formula  symmetry  case  method  volume [Å³/atom]  observed
WZ aluminum arsenide  -  uniaxial strain ∥ [11-20]: -3.6%  PBEsol  22.5  unstrained AlAs (F-43m): volume = 22.67 Å³/atom (diffraction)
Mg3Al2N4  C2/c  ε_biax = +2% in the (100) plane  PBE  11.2  -
TaReS2Te2  P3m1  -  rev-vdW-DF2  22.3  -
Ni3Cu  I4/mmm  -  EAM (force field)  11.3  -
InGaAl2As2Sb2  Pm  ε_biax = -2.4% in the (001) plane  SevenNet-l3i5 (machine-learned potential)  27.5  -
wurtzite magnesium telluride  -  ε_biax = +0.8% in the (11-20) plane  PBE  34.7  unstrained MgTe (P63mc): volume = 33.00 Å³/atom (diffraction)
Na2MgSi2O6  R-3  -  MACE-MPA-0 (machine-learned potential)  12.5  -
Ga5P3As2  R3m  -  PET-OMat-S (machine-learned potential)  22.0  -
HfTi3V2N6  Pmm2  -  PBEsol  9.4  -
La2V2O9  C2/m  at 2.5 GPa  PBE  13.4  -
TaTi2Si6  C222  -  PBEsol  14.0  -
PbMgSSe  P3m1  -  PET-MAD-S 1.6 (machine-learned potential)  30.4  -